DFT results

| Formula | Symmetry | Case | Functional | Cell volume per atom [Å^3/atom] | measured |
|---|---|---|---|---|---|
| UMoCo2 | P2221 | - | r²SCAN | 14.0 | - |
| BiSbS3 | P21/m | - | r²SCAN | 26.9 | - |
| Hg2SiF6 | P3m1 | - | r²SCAN | 17.8 | - |
| Nb3GaC2 | R3m | - | r²SCAN | 13.3 | - |
| BiSbO3 | P21/c | - | r²SCAN | 17.6 | - |
| BaPbTi2O6 | I4mm | no spin | r²SCAN | 13.0 | - |
| CdI2-type CaI2 | P-3m1 | - | r²SCAN | 42.7 | - |
| Ba2BiMgO6 | Fm-3m | - | r²SCAN | 14.5 | - |
| Re2Al3Ge | P4mm | - | r²SCAN | 14.3 | - |
| LuPtAu | I4mm | - | PBEsol | 18.6 | - |
| anti-Ruddlesden–Popper Ba4As2O | I4/mmm | - | r2SCAN+rVV10 | 32.5 | - |
| Li3MgN | P-3m1 | - | r²SCAN | 15.1 | - |
| PdCu4Zn2 | I4/mmm | - | r²SCAN | 12.5 | - |
| CaMg2Pd2 | I4/mmm | - | r²SCAN | 20.9 | - |
| RuRhAs2 | P21/m | - | r²SCAN | 15.4 | - |
| GeF2 | P41212 | - | r²SCAN | 16.4 | GeF2 (P212121): volume = 16.73 Å³/atom (diffraction) |
| chalcopyrite-type NaPN2 | - | - | PBE0 | 10.7 | volume = 10.78 Å³/atom (diffraction) |
| AcAlSi2 | P-3m1 | - | r²SCAN | 23.3 | - |
| HfZrSiI2 | P3m1 | - | r2SCAN+rVV10 | 26.9 | - |
| Cs4BaI6 | I4/mmm | - | r²SCAN | 48.5 | - |
| BaPt2P2 | I4/mmm | - | PBEsol | 20.4 | - |
| KLi3TiSe4 | R3m | - | r2SCAN+rVV10 | 26.5 | - |
| Sr4O3(O2) | R-3m | - | r²SCAN | 19.2 | - |
| Ru2Al2Ge | P-3m1 | - | r²SCAN | 15.4 | - |